formula; space group; system; method; remark; result; observed
wurtzite cadmium oxide; -; -; CHGNet 0.3.0 (machine-learned potential); -; "shear modulus (VRH average) 15.74 GPa; Hill Young's modulus EH 44.70 GPa; C11 111.2 GPa; C12 89.84 GPa; C13 77.49 GPa; C33 125.4 GPa"; -
TiSiC2; P63mc, #186; -1.5% axial strain in the [1-100] direction; PW91; -; computed energy band gap 0.9 eV; -
L11 CoPt; -; spins antiparallel between neighbouring (0001) planes; PBEsol; -; computed energy band gap 0.0 eV; CoPt (P4/mmm): band gap 0 eV (metallic, no gap)
marcasite iron disulfide; Pnnm, #58; -; PBEsol; -; computed direct gap Eg,dir 1.116 eV; -
ordered Mg0.5Zn0.5O; P-4m2, #115; -; PBEsol; -; softest optical mode frequency at q = 0 (negative if unstable) 180.5 cm^-1; -
BaPbTiSnO6; P42/mmc, #131; -0.8% axial strain in the [001] direction; CHGNet 0.3.0 (machine-learned potential); -; atomic volume 14 Å3/atom; -
rutile titanium dioxide; P42/mnm, #136; -; r2SCAN+rVV10; -; atomic volume 10 Å3/atom; volume 10.38 Å³/atom (diffraction)
Fe2CoPt; Pmmm; -; PBE; -; net spin moment 1.8 μB/atom; -
Ti2HfMoC4; P2/m, #10; +1.2% axial strain in the [001] direction; PET-OMat-S (machine-learned potential); -; atomic volume 11 Å3/atom; -
LiAuCl2; P4/mmm, #123; -; PBEsol; -; directionally averaged hole effective mass (harmonic mean) 0.836 m₀; -
K4Sb2O5; Amm2, #38; -3.6% axial strain in the [001] direction; PBE; -; "lattice constant a 6.511 angstrom; cell length b 3.920 angstrom; lattice parameter c 18.25 angstrom; density ρ 3.422 g/cm3; mean distance to the closest neighbouring atom 2.239 angstrom; min. K–1NN distance 2.660 angstrom"; -
2H-CuGaO2; P63/mmc; +1.5% biaxial strain in the (0001) plane; HSEsol; -; computed energy band gap 2.1 eV; unstrained CuGaO2 (delafossite): optical gap 3.6 eV (direct absorption edge)
sodium niobate; Amm2, #38; -; GW (G0W0@LDA); -; computed direct gap Eg,dir 4.556 eV; NaNbO3 (Pbcm): smallest direct gap 4.45 eV (295 K, spectroscopic ellipsometry)
VSSe; P-6m2, #187; under biaxial strain of +2% in the (0001) plane, other dimensions fixed; PBE; -; net spin moment 0.3 μB/atom; -
Fe2CoNiB4; Pm; +3% biaxial strain in the (010) plane, other dimensions held; MACE-MPA-0 (machine-learned potential); -; "strain energy 21.38 meV/atom; average of the two in-plane principal stresses (tension taken as positive) 13.46 GPa"; -
NaMgF3; Pm-3m; -; HSE06@PBE; -; computed energy band gap 8.3 eV; -
tungsten mononitride; P63mc, #186; (0001) in-plane biaxial strain of -2.4%; PBEsol; -; computed energy band gap 0.0 eV; -
CdZn2Se3; P3m1, #156; +1.5% axial strain in the [11-20] direction; LDA; -; directionally averaged hole effective mass (harmonic mean) 0.195 m₀; -
CSi3; R3m, #160; -; GFN1-xTB (tight binding); -; atomic volume 16 Å3/atom; -
ordered Hf0.5Zr0.5O2; Cmmm, #65; (001) in-plane biaxial strain of +1%; PBE; doubtful; average electron effective mass 0.83 m₀; -
Hf2TiSiO8; I-4m2, #119; (001) in-plane biaxial strain of +2%; LDA; -; average electron effective mass 1.64 m₀; -
Sr2BiTaO6; P4/mmm, #123; -; PBE; -; atomic volume 16 Å3/atom; -
rock-salt potassium chloride; -; -; PBEsol; -; computed direct gap Eg,dir 5.090 eV; band gap 8.7 eV (rock salt, mostly low-temperature values)
Ru3Co5; Pmm2; -; MACE-MPA-0 (machine-learned potential); -; formation energy per atom 0.2 eV/atom; -